DFT results

formula  symmetry  method  formation energy from the elements [eV atom⁻¹]  measured
rhombohedral SrMnCl6  R3, No. 146  r²SCAN+U  -1.65  -
orthorhombic HfVF8  Cccm, No. 66  r²SCAN+rVV10  -3.60  -
Ba3SrCa2Mo2O12  P-4m2  r²SCAN  -2.93  -
Li2CO3  P63/mcm  r²SCAN0  -2.01  Li2CO3 (C2/c): formation enthalpy = -1200 kJ/mol (thermochemical compilation)